CdNa2GeS4 (Pmn2_1) by PET-MAD-S 1.6 (machine-learned potential) (remark: without LO-TO splitting) => ω_max(Γ) 395 1/cm
Al7N3As3Sb (Imm2) by PET-OMAD-S (machine-learned potential) => lowest ω_opt(Γ) (< 0 if imaginary) 55.06 1/cm
InGaB4As6 (Cm), -3% uniaxial strain along [001], other dimensions held by r2SCAN meta-GGA => elastic strain energy 11.31 meV per atom, σ (uniaxial, tension positive) -7.204 GPa
TiTaNbHfC4 (P-1), under biaxial strain of -2.4% in the (100) plane, other dimensions fixed by HSE06 hybrid DFT => theoretical E_gap 0.00 eV
SnGa4Se8 (R3m) by r2SCAN meta-GGA => formation energy per atom -0.51 eV atom⁻¹
SnPbO3 (I4/mcm), under biaxial strain of -0.75% in the (001) plane by HSE06 hybrid DFT => theoretical E_gap 3.05 eV; vs experiment: unstrained SnPbO3 (Fd-3m): band gap 2.8 eV (powder, UV-vis diffuse reflectance)
huanzalaite (WMgO4), under biaxial strain of -0.5% in the (001) plane by M06-SX => theoretical Eg^dir 5.688 eV; vs experiment: WMgO4 (P2/c): optical gap 4.17 eV (at an unstated temperature, by ultraviolet–visible spectroscopy, on a sample made by solid-state reaction)
Sn3Cu8 (C2/m) by r2SCAN meta-GGA => cell volume per atom 14.4 Å3/atom
NiCoFe2B4 (Amm2) by PET-OMat-S (machine-learned potential) => cell volume per atom 7.9 Å3/atom
InPt6Fe (P4/mmm) by BEEF-vdW (remark: doubtful) => MCA energy (positive for easy-axis anisotropy) -0.085 meV per atom, MAE per unit volume (positive for easy-axis anisotropy) -0.851 MJ/m³
AgSrTeCl (P4/nmm) by PBEsol+D3(BJ) => directionally averaged hole effective mass (harmonic mean) 0.463 m_e
Zn2HgCdS3Se (Cm) by DFT (PBEsol) => formation energy per atom -0.58 eV atom⁻¹